Computed values

Within DFT-LDA, tetragonal Ag5Hf (P4/mmm, no. 123) is found to have a density of states within about 0.2 eV of the Fermi level of 0.502 states/eV per atom. orthorhombic Br4HgNa2 (Cmmm, no. 65) was studied in DFT (PBEsol), where its mean electronic relative permittivity equals 3.586 and its long-wavelength refractive index (mean over directions) equals 1.894. ScCu2 (P6/mmm) was studied in OFR2, where its density of states within about 0.2 eV of the Fermi level equals 0.671 states/eV per atom and its mean Fermi velocity equals 4.516 10⁵ m/s. SrAu2CuSn (I-4m2) was studied in r²SCAN+SOC, where its formation energy equals -0.47 eV per atom. L10-ordered IrMn was studied in HSE06 hybrid DFT, where its density of states within about 0.4 eV of the Fermi level equals 0.784 states/eV per atom and its largest spin moment on one atom equals 4.192 μB. Within PET-MAD-S 1.6+D3(BJ) (machine-learned potential), monoclinic At2La2SSe (Cm, no. 8) is found to have a highest zone-centre vibration of the computed cell of 250.7 cm⁻¹ and an energy of mixing from LaSAt and LaSeAt in the R-3m structure of 9.258 meV/atom. Within DFT-LDA, rhombohedral AlInTe3 (R3c, no. 161) is found to have a formation energy of -0.27 eV per atom. Within r2SCAN meta-GGA, monoclinic BiO3Sc (Cc, no. 9) (biaxially strained by +3% in the (100) plane) is found to have a volume of 14.4 Å³ per atom. Measurements on unstrained BiO3Sc (C2) find a volume of 13.73 Å³/atom (diffraction). Within r2SCAN meta-GGA, monoclinic KLaRbS3TeY (Pm, no. 6) is found to have a volume of 31.0 Å³ per atom. orthorhombic CaCdCu4O6 (Pmm2, no. 25) (biaxially strained by -1.5% in the (100) plane) was studied in HSE12s, where its calculated band gap equals 0.00 eV. tetragonal MgSc2Se4 (I-42m, no. 121) was studied in DFT-LDA, where its bulk modulus equals 27 GPa. Within HSE06 hybrid DFT, monoclinic AuV2 (C2/m, no. 12) (uniaxially strained by -2.4% along [001]) is found to have a density of states within about 0.2 eV of the Fermi level of 0.628 states/eV per atom, an energy relative to the unstrained cell of 3.207 meV/atom and a uniaxial stress, positive in tension of -3.163 GPa.